| formula | space group | method | E_g^dir (evGW₀) [eV] | measured |
|---|---|---|---|---|
| 2H-CdI₂ | P-3m1, #164 | evGW0 from PBE | 4.02 | CdI2 (P63mc): smallest direct gap 3.8 eV (at an unstated temperature, by optical reflectivity, on a single crystal) |
| cubic spinel ZnGa₂O₄ | - | evGW0 from r²SCAN | 5.53 | - |
| hexagonal Y₂O₂S | - | evGW0 from r²SCAN | 5.12 | - |
| ordered Sr₀.₂₅Ca₀.₇₅O | Cmmm, #65 | evGW0 from r²SCAN | 6.50 | - |